## Gd2Ir2Be (Immm)
r2SCAN meta-GGA results
formation energy: -0.75 eV per atom

## ordered SrTe0.25Se0.75 (P2/c)
r2SCAN+rVV10 results
nearest neighbours (Sr–Se): 3.08 Å
nearest neighbours (Sr–Te): 3.24 Å

## Bi6Zn3Fe4O24 (P-1)
HSE06 hybrid DFT results
sizes of the largest moments within atomic spheres (Fe): 3.95 μB
sizes of the largest moments within atomic spheres (O): 0.14 μB

## Sc3Zr4TaN8 (R-3m)
r2SCAN meta-GGA results
wavelength (dip in reflectance): 410 nm
reflectance (dip in reflectance): 8 %

## Ag2AsPS4 (P1)
HSE06 hybrid DFT results
theoretical least direct gap: 2.91 eV
theoretical band gap with spin-orbit coupling: 2.72 eV

## Y3Se4 (I4/mmm)
r2SCAN+rVV10 results
permittivity at 633 nm (ε1): 4.8
permittivity at 633 nm (ε2): 1.4

## NiV11O18 (P1)
HSE06 hybrid DFT results
theoretical band gap: 0.42 eV

## Nb2Ir2InBi (I-42d)
r2SCAN shifted to the HSE06 gap + spin-orbit coupling results
refractive index at long wavelengths: 4.39
electronic permittivity: 19.3
refractive index at 589 nm: 6.26
birefringence at long wavelengths: 0.003
birefringence at 589 nm: 0.097
onset of direct absorption at 1 per μm: 1.49 eV

## C10H10ClNO (P2_1)
r2SCAN+rVV10 results
volume: 9.7 Å³ per atom
experimental value: volume = 10.04 Å³/atom (150 K, diffraction)

## ScPd4Au4 (I4/mmm)
r2SCAN meta-GGA results
bulk modulus: 161 GPa

## Y2Au3Zn2 (Cmcm)
r2SCAN meta-GGA results
interband ε2 (3 eV): 8.3
interband ε2 (5 eV): 6.2

## chalcopyrite BeSiN2 (I-42d)
r2SCAN shifted to the HSE06 gap results
onset of direct absorption at 1 per μm: 6.12 eV
theoretical onset above band gap: 1.25 eV
onset of direct absorption at 10 per μm: 7.34 eV
direct absorption at 589 nm: 0.00 per μm
efficiency of an ideal solar cell 0.5 μm thick by direct absorption: 0.0 %

## Mg2V2O7 (P-1)
r2SCAN meta-GGA results
shear modulus: 44.1 GPa
Young's modulus: 113 GPa
Poisson ratio: 0.28
density: 3.29 g/cm³
hydrostatic bulk modulus: 84.7 GPa
universal anisotropy index: 0.61
experimental value: density = 3.1 g/cm³ (triclinic)

## Ca2ScWO6 (P21/c)
r2SCAN+U results
log moment slope with log volume: 0.56
hydrostatic bulk modulus: 164 GPa

## CsFe2As2 (I4/mmm)
r2SCAN meta-GGA results
mean Bader basin volume (Cs): 34.9 Å³
mean Bader basin volume (Fe): 13.6 Å³
mean Bader basin volume (As): 29.8 Å³

## ordered Ba0.5Sr0.5ClF (P4mm)
r2SCAN meta-GGA results
mean electron effective mass: 0.59 electron masses

## K3La2CeSe6 (C2/m)
HSE06 hybrid DFT results
theoretical least direct gap: 3.18 eV

## Y4Au3Ga (Pmm2)
r2SCAN meta-GGA results
formation energy: -0.88 eV per atom

## Ti2O(PO4)2 (C2/m)
r2SCAN meta-GGA results
bulk over shear modulus: 1.63
longitudinal sound speed: 7.51 km/s
transverse sound speed: 4.36 km/s
mean sound speed: 4.84 km/s
Debye temperature: 639 K
minimum lattice thermal conductivity: 1.8 W/(m K)

## Ba3RuO7 (P4/mbm)
HSE06 + spin-orbit coupling results
hole mass in the heaviest direction: 2.3 m_e
hole density of states mass: 2.9 m_e
effective density of valence states at 300 K: 1.2e+20 per cm³

## Ba2CeMg2Bi4 (C2/m)
r2SCAN+rVV10 results
sizes of spin moments (with spin-orbit coupling, Ce): 1.09 μB

## Y3FePd12 (P4/mmm)
r2SCAN meta-GGA results
electrons per atom (filled shells, Y 4d): 2.0
band centre from the Fermi level (filled shells, Y 4d): -2.79 eV
electrons per atom (filled shells, Fe 3d): 6.3
band centre from the Fermi level (filled shells, Fe 3d): -4.08 eV
electrons per atom (filled shells, Pd 4d): 9.3
band centre from the Fermi level (filled shells, Pd 4d): -2.64 eV

## Cs3Pu2Cl7 (I4/mmm)
HSE06 hybrid DFT results
theoretical band gap: 1.00 eV

## Y2PdGa (Amm2)
r2SCAN meta-GGA results
states at the Fermi level: 0.67 per eV per atom